At the LDA level, MnCo2Ge [Fm-3m] ((111) biaxial strain, ε = -1%) shows a calculated energy gap of 0.0 eV. Measurements on unstrained MnCo2Ge (L21 Heusler, Fm-3m) find a band gap of 0 eV (metallic, no gap).

According to PBEsol, Sr2Cu2TiSe5 [C2/m] has a calculated energy gap of 0.0 eV.

At the HSE06 level, SrCaZr2O6 [Pmn21] shows a calculated energy gap of 5.5 eV.

According to PBEsol+D3, rutile magnesium difluoride [P42/mnm] has a calculated energy gap of 7.0 eV. In experiments on it, the band gap is 12.2 eV.